Computed values

PBE+D3(BJ) predicts that a 2D sheet of orthorhombic WMoS₄ (tungsten molybdenum sulfide) (Pmma, orthorhombic) (3-layer) has a CBM depth below vacuum of 4.22 eV.

GGA-PBEsol predicts that the (11-20) surface of Na3I2Br (P-6m2) (6.5 Å film) has a CBM depth below vacuum of 2.38 eV.

GGA-PBEsol gives the tetragonal SnGeTe₂(1 1 0) surface (P4/mmm, tetragonal) (6.1 Å thin film) a CBM depth below vacuum of 3.61 eV.

In the lab, AlAs (F-43m) shows an electron affinity of 3.5 eV (approximate value). PW91 gives the zinc-blende AlAs(1 1 0) surface (F-43m, cubic) (10.1 Å thin film) a CBM depth below vacuum of 4.54 eV.

SCAN predicts that the trigonal GaAl₂P₂As(11-20) surface (P3m1, trigonal) (7.8 Å thin film) has a CBM depth below vacuum of 4.26 eV.

Experimentally, ZnO (phase not stated) has an electron affinity of 4.1 eV (from conduction band level relative to vacuum). PBE0@PBE predicts that the zinc-blende ZnO(1 1 0) surface (9.7 Å thin film) has a CBM depth below vacuum of 4.30 eV.

HSE06 predicts that a 2D sheet of monoclinic CdMgCl₂Br₂ (Cm, monoclinic) (layer number N = 1) has a CBM depth below vacuum of 3.20 eV.

Experiment gives Bi2Te3 (R-3m) an electron affinity of 5.2 eV. r2SCAN+D4 predicts that a 2D sheet of rhombohedral Bi₂Te₃ (bismuth telluride) (R-3m, rhombohedral) (2-layer) has a CBM depth below vacuum of 4.33 eV.

MS2 predicts that a film with its surfaces parallel to the (111) planes of Na₂S (sodium sulfide) (thickness ~11 Å, Ag replacing the outermost Na atoms) has a CBM depth below vacuum of 4.37 eV.

LDA gives a 2D sheet of 1T-GeI₂ (3-layer) a CBM depth below vacuum of 4.22 eV.

rev-vdW-DF2 gives a (1 1 0) slab of orthorhombic HfSnS₄ (hafnium tin sulfide) (Imma, orthorhombic) (5.1 Å thin film) a CBM depth below vacuum of 5.07 eV.

WC gives a (1 0 0) slab of tetragonal In₄GaBi₅ intermetallic (I-4m2, tetragonal) (4.8 Å thin film) a CBM depth below vacuum of 3.69 eV.

GGA-PBEsol gives the (111) surface of cubic Ag2O (Pn-3m) (5.4 Å film) a CBM depth below vacuum of 4.68 eV.

r2SCAN+rVV10 predicts that a 2D sheet of rhombohedral CrCl₃ (R-3, rhombohedral) (layer number N = 1) has a CBM depth below vacuum of 4.89 eV.

In the lab, SiO2 (amorphous) shows an electron affinity of 0.9 eV (300 K, approximate). HSE06@PBE gives the α-quartz SiO₂(0001) surface (10.9 Å thin film) a CBM depth below vacuum of 4.07 eV.

GGA-PBEsol gives the (0001) surface of Sc2O3 (P-3m1) (5.5 Å film) a CBM depth below vacuum of 3.15 eV.

r2SCAN+D3(BJ) predicts that a film with its surfaces parallel to the (110) planes of GaN (gallium nitride) (with a thickness of about 10 Å) has a CBM depth below vacuum of 3.98 eV.

optB88-vdW gives a 2D sheet of rhombohedral BiSnSbTe₄ (R3m, rhombohedral) (layer number N = 1) (remark: doubtful) a CBM depth below vacuum of 4.51 eV.

PW91 predicts that the (010) surface of Al3PAs2 (Imm2) (12.0 Å film) has a CBM depth below vacuum of 4.38 eV.

GGA-PBE gives a (110) film of InAs (about 11 Å thick, with Sb for the outermost As) a CBM depth below vacuum of 4.00 eV.

GGA-PBEsol gives the orthorhombic SnWS₂Te₂(1 1 0) surface (Imm2, orthorhombic) (5.4 Å thin film) a CBM depth below vacuum of 4.71 eV.

HSE06@PBE predicts that the (0001) surface of InGaO3 (R-3) (4.7 Å film) has a CBM depth below vacuum of 3.52 eV.

Experiment gives CdSe (P63mc) an electron affinity of 4.95 eV (approximate value). HSE06+D3(BJ) gives the (10-10) surface of wurtzite CdSe (P63mc) (7.6 Å film) a CBM depth below vacuum of 4.08 eV.

GGA-PBEsol gives the (11-20) surface of In2Ga2AlP5 (R3m) (4.0 Å film) a CBM depth below vacuum of 3.76 eV.

In the lab, Sb2Se3 (Pnma) shows an electron affinity of 4.15 eV. PBE+D3(BJ) gives a sheet of rhombohedral Sb2Se3 (R-3m) (2 layers) a CBM depth below vacuum of 4.88 eV.

WC predicts that a (0 0 1) slab of monoclinic HfZrO₄ (hafnium zirconium oxide) (P2₁, monoclinic) (15.6 Å thin film) has a CBM depth below vacuum of 0.85 eV.

Experimentally, SnSe2 (P-3m1) has an electron affinity of 5.18 eV (n-type). GGA-PBE predicts that a (1 1 0) slab of tetragonal SnSe₂ (tin selenide) (I-42d, tetragonal) (13.4 Å thin film) has a CBM depth below vacuum of 4.94 eV.

GGA-PBE predicts that the tetragonal In₅P₂As₂Sb(1 0 0) surface (I-4m2, tetragonal) (4.3 Å thin film) has a CBM depth below vacuum of 3.37 eV.

Measurements on InSe (layered, R3m) find an electron affinity of 4.45 eV (few layers). PBE0@PBE gives a 2D sheet of monoclinic InSe (layer number N = 1) a CBM depth below vacuum of 3.11 eV.

LDA predicts that a 2D sheet of rhombohedral GeSb₂Te₄ (R3m, rhombohedral) (layer number N = 1) (remark: doubtful) has a CBM depth below vacuum of 4.45 eV.

Experiment gives MoO3 (Pnma) an electron affinity of 6.4 eV. GGA-PBEsol gives a 2D sheet of ε-MoO₃ (2-layer) a CBM depth below vacuum of 6.83 eV.

Experimentally, ZrSe2 (P-3m1) has an electron affinity of 5.02 eV ((001) face, photoemission threshold minus known band gap). HSE06 predicts that the (100) surface of ZrSe2 (P21/c) (19.2 Å film) has a CBM depth below vacuum of 5.06 eV.